DFT results

TiSeS4 in P2/m; HSE06+D3; minimum first-shell distance around Se: 2.448 angstrom; longest Se–neighbour distance in the first coordination sphere: 2.457 angstrom
ordered NaSbSe0.5S1.5 in R-3m; PET-OMAD-S (machine-learned potential) (remark: doubtful: the cell's symmetry or starting geometry may have kept it from a lower structure); energy difference ΔE with respect to the Pm ordered configuration: 4.284 meV per atom
BeCu2PbTe4 in Ama2; SevenNet-0 (machine-learned potential); heat of formation: -0.19 eV/atom
Au3Ni5 in I-4m2, no spin; HISS; theoretical energy gap: 0.00 eV
VNi5 in Cmmm, +3% strain applied along the [001] axis; MGGAC; density of electronic states g(E) within roughly 0.2 eV on either side of the Fermi level: 1.023 states/eV per atom
CdSnSSe in Pmm2; r2SCAN; density of electronic states g(E) within roughly 0.2 eV on either side of the Fermi level: 0.189 states/eV per atom
PdAu2Sn4 in R-3m, cell parameters taken from PdAu2In4; N12; density of electronic states g(E) within roughly 0.2 eV on either side of the Fermi level: 0.404 states/eV per atom
Nb4Ir3Pt in P2/m, at 7.5 GPa; LDA; density of electronic states g(E) within roughly 0.2 eV on either side of the Fermi level: 0.795 states/eV per atom
RuNiAl2 in P4/mmm; LAK; density of electronic states g(E) within roughly 0.2 eV on either side of the Fermi level: 0.191 states/eV per atom; Fermi-surface average of vF: 7.123 10⁵ m/s
TiRuRhTl in F-43m, cell parameters taken from TiRuRhAl; MS2; density of electronic states g(E) within roughly 0.2 eV on either side of the Fermi level: 0.149 states/eV per atom
Ba3In4O9 in R32; PBEsol; volume per atom: 15.3 Å³/atom
α-PbO in P4/nmm, -1% uniaxial strain along [110]; LDA; theoretical minimum direct energy gap: 2.159 eV [measured: unstrained PbO (P4/nmm): smallest direct gap = 2.84 eV (300 K, optical absorption)]
Cs2ScAgBr6 in Fm-3m; PET-MAD-S 1.6 (machine-learned potential); volume per atom: 33.4 Å³/atom
Mn3Ni5 in R-3m, at 2.5 GPa; PBEsol; cell parameter a: 2.426 angstrom; c: 48.05 angstrom; density ρ: 9.322 g/cc; ⟨dNN⟩: 2.419 angstrom; mean bond length between the Mn site and its 12 nearest neighbours: 2.429 angstrom
CrTa4NbB6 in P2/m; optB88-vdW; density of electronic states g(E) within roughly 0.4 eV on either side of the Fermi level: 0.308 states/eV per atom
V4Mo3Ni in P4/mmm; r2SCAN; reflectance R at λ = 589 nm: 60.83 %; real part of the complex refractive index at 589 nm: 3.490; extinction coefficient at 589 nm: 3.935; real part of the complex refractive index at 193 nm: 0.777; extinction coefficient at 193 nm: 2.776